Calculated properties

Pb2CdS3 (I4/mmm) | AM05 (remark: doubtful: it includes the strain energy of another functional's geometry) | formation energy -0.46 eV per atom
Na$_{2}$LiCoH$_{6}$ (P-3m1) | RPA@PBEsol (remark: doubtful: it includes the strain energy of another functional's geometry) | formation energy -0.27 eV per atom
Sc$_{2}$CoGa (P4/mmm) | r2SCAN+rVV10 | formation energy -0.56 eV per atom
PTlF$_{6}$ (R-3) | optB88-vdW (remark: doubtful: it includes the strain energy of another functional's geometry) | formation energy -2.43 eV per atom
Ag$_{3}$AuCd$_{2}$O$_{8}$ (P-1) | MACE-MPA-0 (machine-learned potential) | formation energy -0.48 eV per atom
PbCdSn2Te4 (I4/mmm) | PBEsol | formation energy -0.30 eV per atom
rhombohedral perovskite KNbO$_{3}$ | PBEsol | formation energy -2.62 eV per atom; vs experiment: KNbO3 (orthorhombic perovskite, Amm2): formation enthalpy = -1336 kJ/mol (powder, 298 K, oxide melt solution calorimetry with thermochemical cycle)
BaAl$_{2}$S$_{4}$ (I422) | PET-MAD-S 1.6 (machine-learned potential) | formation energy -1.75 eV per atom
barysilite-type Pb$_{3}$Si$_{2}$O$_{7}$ | r²SCAN (remark: doubtful: it includes the strain energy of another functional's geometry) | formation energy -2.22 eV per atom
LaCo$_{2}$Ga$_{2}$ (P4/nmm) | HSE06 | formation energy -0.14 eV per atom
LaY$_{2}$O$_{4}$I (P4/mmm) | PBEsol | formation energy -3.27 eV per atom
Ba2MgCdAs4 (I-4m2) | PBEsol | formation energy -0.74 eV per atom
Cs$_{2}$LiScCl$_{6}$ (Fm-3m) | LDA (remark: doubtful: it includes the strain energy of another functional's geometry) | formation energy -2.30 eV per atom
TaCo$_{2}$Ga (P4/mmm) | r²SCAN | formation energy -0.22 eV per atom
Al3B3N4Sb2 (P3m1) | LAK (remark: doubtful: it includes the strain energy of another functional's geometry) | formation energy -0.21 eV per atom
Al$_{3}$Se$_{2}$S (P3m1) | HSE06+D3(BJ) | formation energy -0.86 eV per atom